First-principles data

[CHGNet 0.3.0 (machine-learned potential)] β-nickel monoaluminide, cell parameters taken from IrAl: bulk elastic modulus = 87 GPa [experiment: unstrained NiAl (Pm-3m): bulk modulus 158 GPa]
[r2SCAN+rVV10] intermetallic TaAl12 in Im-3, cubic: mean density of states in a window of roughly ±0.4 eV centred on EF = 0.441 states/eV per atom
[PET-MAD-S 1.6 (machine-learned potential)] SnSi3C2Ge2 in P3m1, trigonal, +2% (0001) biaxial strain: strain energy = 9.205 meV atom⁻¹, ⟨σ∥⟩ (tension positive) = 4.249 GPa
[PBEsol] sodium lithium copper oxide (NaLi2CuO2) in I4mm, tetragonal: effective mass of electrons = 1.20 m_0
[CHGNet 0.3.0 (machine-learned potential)] cubic titanium carbide: volume per atom = 10.2 A^3/atom [experiment: volume 10.13 Å³/atom (diffraction)]
[PBEsol] HfTaN2 in R3m, on the lattice of HfZrN2: avg. NN distance rNN = 2.090 Å, Ta-site bond length averaged over the 4 nearest neighbours = 2.086 Å
[PBE] Sc2O3 in R3m: directionally averaged hole effective mass (harmonic mean) = 0.953 m_0
[PBE+D3(BJ)] Zr3Se2Te4 in P3m1, trigonal: heat of formation = -1.03 eV/atom
[PET-OMat-S (machine-learned potential)] magnesium silicon nitride in P-6m2, hexagonal: volume per atom = 10.1 A^3/atom
[LDA] corundum-type Ti2O3 in R-3c, -1% uniaxial strain along [11-20] (remark: doubtful): mean density of states in a window of roughly ±0.2 eV centred on EF = 0.442 states/eV per atom
[AM05] magnesium zinc oxide (Mg2Zn3O5) in Imm2, orthorhombic: calculated band gap Eg = 1.56 eV [experiment: Zn0.6Mg0.4O (alloy, wurtzite, P63mc): optical gap 4.35 eV (film, 298 K, direct-gap plot, excitonic edge, barrier layer, optical transmittance)]
[PBEsol+D3] wurtzite ZnS in P63mc, +0.75% biaxial strain in the (10-10) plane: volume per atom = 18.9 A^3/atom [experiment: unstrained ZnS (P63mc): volume 19.81 Å³/atom (diffraction)]
[PBE] C3Ge2Si in P3m1: heat of formation = 0.17 eV/atom
[PBEsol] Cd2Zn2S3Se in P3m1, trigonal, +3% (0001) biaxial strain: lowest q = 0 optical phonon frequency ν_opt (minus sign if imaginary) = 30.96 1/cm
[PBE] CrMoN2 in P-3m1, P-3m1 order with 12% unlike pairs: mean density of states in a window of roughly ±0.4 eV centred on EF = 0.596 states/eV per atom
[r²SCAN] barium pernitride in C2/c, monoclinic, uniaxially strained by -3.6% along [100], zero transverse strain: avg. NN distance rNN = 1.691 Å, minimum first-shell distance around Ba = 2.635 Å, longest center-to-vertex distance in the Ba coordination polyhedron = 3.029 Å
[PBE+D3(BJ)] ZrSn3S2Se6 in P3m1: calculated direct gap Eg,dir = 0.853 eV
[PBEsol] iron diantimonide in Pnnm, orthorhombic, -1.5% (010) biaxial strain: longest center-to-vertex distance in the Sb coordination polyhedron = 2.529 Å, (010) out-of-plane strain = 0.600 %
[rigid-ion Morse (force field)] Sn2GeSiO8 in Cmmm, orthorhombic, under uniaxial strain of +1.5% in the [010] direction: volume per atom = 10.5 A^3/atom
[PBEsol] cuprite copper(I) oxide, +6.75% shear deformation between [001] and [110]: strain energy = 0.765 meV atom⁻¹
[PBE] wurtzite AlAs in P63mc: total (electronic + ionic) dielectric constant = 11.5 [experiment: AlAs (zincblende, F-43m): static permittivity 10.1 (300 K)]
[r²SCAN] Mn4Sn2O9F2 in C2/m, monoclinic: calculated band gap on the k-point mesh, which may exceed the true gap (0 if below 0.1 eV) = 0.00 eV
[PBEsol] hexagonal yttrium phosphate: effective mass of electrons = 0.64 m_0
[PBE] Si2GeO6 in C222, orthorhombic, -1% (001) biaxial strain (remark: doubtful): directionally averaged hole effective mass (harmonic mean) = 2.721 m_0
[PBEsol] Mo2S3Se, atomically thin sheet (remark: doubtful): ionization potential = 5.39 eV
[PBE] DyBi2O4Cl in P4/mmm, tetragonal: a-axis lattice constant = 3.903 Å, c = 9.097 Å, density = 8.148 g/cm3, avg. NN distance rNN = 2.417 Å [experiment: a = 3.855, c = 8.893 Å (diffraction)]
[PBE0] cesium copper aluminum chloride (Cs2CuAlCl6) in P-3m1, trigonal: calculated band gap Eg = 4.87 eV
[rev-vdW-DF2] TiMo3S4Se4 in Pmm2, orthorhombic, +2% (010) biaxial strain: volume per atom = 19.9 A^3/atom
[MACE-MPA-0 (machine-learned potential)] tantalum niobium tungsten carbide (TaNb2WC4) in Pmm2, orthorhombic, +4.5% (001) biaxial strain: strain energy = 76.21 meV atom⁻¹, ⟨σ∥⟩ (tension positive) = 22.72 GPa
[r²SCAN] yttrium lutetium tantalum oxide (YLuTa2O8) in P2, monoclinic, -1.2% (010) biaxial strain: longest center-to-vertex distance in the Ta coordination polyhedron = 2.201 Å, (010) out-of-plane strain = 1.240 %
[rev-vdW-DF2] zirconium hafnium oxide (ZrHfO4) in P-4m2, tetragonal, +2% (001) biaxial strain: lowest q = 0 optical phonon frequency ν_opt (minus sign if imaginary) = -30.73 1/cm
[PBEsol] intermetallic LiNi in Pm-3m, cubic (remark: doubtful): mean density of states in a window of roughly ±0.2 eV centred on EF = 0.831 states/eV per atom